First-principles data

We ran DFT-HSE06 on InNaO2 (R3m) and found that its calculated band gap is 3.44 eV. In experiments on InNaO2 (rhombohedral delafossite, R-3m), the band gap is 3.9 eV (powder, diffuse reflectance spectroscopy). We ran WC on Co3Cu8Ni (P-3m1) and found that its magnetic moment is 0.39 μB/atom.